Calculated properties

crystal & space group & system & theory & remark & result & experimental value \\
\hline
BaAl2SnO6 & P4/mmm & - & SevenNet-0 (machine-learned potential) & - & softest optical mode frequency at q = 0 (negative if unstable) -80.43 cm-1 & - \\
2H-S$_2$Ta & P6$_3$/mmc & +1% biaxial strain in the (0001) plane, other dimensions held & r²SCAN+D3(BJ) & - & electronic density of states near the Fermi level (within about 0.2 eV) 0.787 states/eV per atom; E$_{strained}$ − E$_{unstrained}$ 3.452 meV per atom; avg. in-plane stress (+ = tension) 2.703 GPa & - \\
Al$_6$Co$_5$Pt & Cmmm & - & DFT (PBEsol) & - & formation enthalpy -0.66 eV atom⁻¹ & - \\
K$_3$O$_4$Sb & Imm2 & - & HSE06 hybrid DFT & - & calculated E$_g$ (direct) 3.910 eV; hole effective mass (harmonic mean over directions) 3.378 mₑ & - \\
Se$_4$Sr & C2/c & - & r2SCAN meta-GGA & doubtful: it includes the strain energy of another functional's geometry & formation enthalpy -0.78 eV atom⁻¹ & - \\
BaGe$_2$Ru$_2$ & Fddd & +1.5% biaxial strain in the (010) plane & PBEsol+DMFT & - & maximum long-time d-shell magnetic moment in the paramagnetic phase 0.067 Bohr magnetons; maximum equal-time d-shell moment 1.432 Bohr magnetons; ratio of the quasiparticle effective mass to the band mass 1.132 & - \\
AsLiMn & P4/nmm & +0.5% biaxial strain in the (100) plane & DFT (PBEsol) & - & mean atomic volume 16.8 Å3/atom & unstrained AsLiMn (P4/nmm): volume 18.72 Å³/atom (diffraction) \\
BrInSe & P6$_3$mc & - & PBEsol+D3 & - & softest optical mode frequency at q = 0 (negative if unstable) 28.57 cm-1 & - \\